Computed values

According to PBE0, Pb2YTaS6 (C2/m) has a calculated band gap E_g of 2.1 eV.

At the HSE06@PBE level, hexagonal WO3 (P6/mmm) (-0.8% uniaxial strain along [0001]) shows a calculated band gap E_g of 2.2 eV. In the lab, WO3 (hexagonal, P6/mmm) shows a band gap of 2.74 eV (nanostructure, UV-vis diffuse reflectance).

At the LDA level, MoAg (P-6m2) shows a calculated band gap E_g of 0.0 eV.

At the r2SCAN level, ordered W0.75Mo0.25Si2 (P2/m) (ε_biax = -1.5% in the (010) plane) shows a calculated band gap E_g of 0.0 eV.

At the HSE06@PBE level, Ge3N4 (I-43d) (-2.25% (110) biaxial strain, out-of-plane dimension fixed) shows a calculated band gap E_g of 3.4 eV.

According to HSE06, KLaZrO4 (P4/nmm) (using the KLaTiO4 cell parameters) has a calculated band gap E_g of 4.9 eV.

At the rSCAN level, KAgCl2 (P4/mmm) shows a calculated band gap E_g of 1.9 eV.

At the PBE level, Mg6ZnO7 (R-3m) shows a calculated band gap E_g of 3.3 eV.

According to HSE03, In2O (Pn-3m) has a calculated band gap E_g of 0.0 eV.

According to WC, Co4InBi (P-6m2) has a calculated band gap E_g of 0.0 eV.

According to PBE, ordered Hf0.25Zr0.25Ti0.5O2 (I-4) has a calculated band gap E_g of 3.1 eV.

At the LDA level, Li2CuO2 (C2/c) (uniaxially strained by -1.5% along [100], zero transverse strain) shows a calculated band gap E_g of 0.0 eV.

At the GLLB-SC level, MoSSe (P-6m2) (+5.4% shear strain between [1-100] and [11-20]) shows a calculated band gap E_g of 1.0 eV. Measurements on MoSSe (P3m1) find a band gap of 1.96 eV (film, 1 layer, 13 K, scanning tunnelling spectroscopy).

According to AM05, ordered SrHf0.5Zr0.5O3 (P4/mmm) has a calculated band gap E_g of 3.4 eV.

At the r2SCAN level, Sc2O2Se (I4/mmm) shows a calculated band gap E_g of 1.6 eV.

According to TPSS, LiPtInGa (F-43m) (on the lattice of LiPtAgGa) has a calculated band gap E_g of 0.0 eV.

According to PBE, zinc-blende BP (-0.5% [111] uniaxial strain) has a calculated band gap E_g of 1.2 eV. In experiments on unstrained BP (F-43m), the band gap is 2.0 eV (298 K).

According to GW (G0W0 from PBE), wurtzite MgO (P6_3mc) has a calculated band gap E_g of 5.6 eV. Experiment gives MgO (Fm-3m) a band gap of 7.8 eV.

According to r2SCAN, wurtzite SnC (P63mc) has a calculated band gap E_g of 1.3 eV.

According to rVV10, TiCoSi (Pnma) has a calculated band gap E_g of 0.0 eV.

At the r2SCAN level, Sc2LuAlO6 (P-6m2) (+1.5% uniaxial strain along [0001]) shows a calculated band gap E_g of 4.0 eV.

According to HSE06@PBE, ordered Ge0.5Si0.5O2 (Ima2) (at 1.5 gigapascals) has a calculated band gap E_g of 5.9 eV.

At the WC level, ordered Ta0.5Nb0.5C (Pmmn) shows a calculated band gap E_g of 0.0 eV.

According to PBE0@PBE, alpha-quartz SiO2 (P3221) (+1.6% biaxial strain in the (0001) plane) has a calculated band gap E_g of 8.2 eV. As measured, unstrained SiO2 (quartz, P3121) has a band gap of 9.0 eV (approximate).